Simulation summary

crystal  symmetry  case  functional  V/N [A^3/atom]  measured
ordered PbS0.5Se0.5  No. 166  at 0.5 GPa  PET-OMAD-S (machine-learned potential)  26.8  -
TaP  P-62m  -  DFT (PBEsol)  17.5  -
In2O3  No. 115  -  DFT (PBEsol)  14.1  In2O3 (R-3c): volume = 12.61 Å³/atom (diffraction)
SiHfCN  No. 8  -  DFT (PBEsol)  10.9  -
ordered Zr0.8Ti0.2N  No. 12  -  DFT (PBE)  11.7  -
MnPdGe  No. 189  no spin  r2SCAN meta-GGA  14.0  MnPdGe (P-62m): volume = 15.17 Å³/atom (diffraction)
BiSbTe3  No. 12  C2/m order with 56% unlike pairs  MACE-MPA-0+D3(BJ) (machine-learned potential)  32.8  -
GeSi5C6  P3m1  -  PET-OMAD-S (machine-learned potential)  10.6  -
BaSrTa2O6  No. 38  -  DFT (PBEsol)  13.2  -
wurtzite InSb  -  +2% biaxial strain in the (0001) plane  TPSS  37.0  unstrained InSb (F-43m): volume = 33.85 Å³/atom (diffraction)
CuBC  No. 187  -  DFT-LDA  8.0  -
Co3SeSn2Te  No. 160  -  DFT (PBEsol)  16.9  -
Pb2ZrSnO6  P4/mmm  -  DFT (PBE)  14.6  -
B2AsP  No. 160  -  r2SCAN meta-GGA  12.7  -
W3MoS2Se6  No. 156  +1.6% biaxial strain in the (0001) plane  GFN1-xTB (tight binding)  19.0  -
rocksalt HgS  No. 225  -  DFT (PBE)  21.8  HgS (F-43m): volume = 25.05 Å³/atom (diffraction)